Crystal  Space group  experiment  Method  Volume [Å³ per atom]
SnCuRuNb  F-43m  -  r2SCAN meta-GGA  15.8
PaLa₃Rb₃Se₈  R-3m  -  r2SCAN+rVV10  35.4
Ti₂PTe  R3m  -  r2SCAN meta-GGA  18.4
WScB₃  Cmcm  -  r2SCAN meta-GGA  9.9
LuCsP₂S₆  P-1  -  r2SCAN+rVV10  26.5
Pd₄Hf₂ScGe₄  Immm  -  r2SCAN meta-GGA  16.9
SrCu4Zn9  I4/mcm  -  r2SCAN meta-GGA  15.1
MnWNb₆  I4/mmm  -  r2SCAN meta-GGA  17.1
Ca₄GeBi  C2/c  -  r2SCAN meta-GGA  32.4
ScNbCoRu  F-43m  -  r2SCAN meta-GGA  15.5
SrP₂S₆  C2/c  -  r2SCAN+rVV10  24.4
CaPtSi2  Cmcm  -  r2SCAN meta-GGA  18.1
YPdSb  P63mc  -  r2SCAN meta-GGA  22.5
TlNaRb₂P₂  Ibam  -  r2SCAN+rVV10  29.4
IrLu₂LiO₆  P2₁/c  -  r2SCAN meta-GGA  10.9
Ga₃Mg₂  P4/mbm  -  r2SCAN meta-GGA  18.9
Rh₃Mg₃Ge  R-3m  -  r2SCAN meta-GGA  16.0
Hf2Rh3Sn  P-3m1  -  r2SCAN meta-GGA  17.1
FrK2PtO2  Pnnm  -  r2SCAN meta-GGA  25.1
ordered K₀.₅Li₀.₅ZnBr₃  C2/c  -  r2SCAN+rVV10  30.6
PtRbO₂  Cmcm  -  r2SCAN meta-GGA  21.9
Tl₃TaPo₄  I-43m  -  r2SCAN+rVV10  37.1
PtY₆As₂Se₃  C2/m  -  r2SCAN meta-GGA  24.5
NH4GdP4O12  C2/c  volume = 11.09 Å³/atom (293 K, diffraction)  r2SCAN meta-GGA  11.0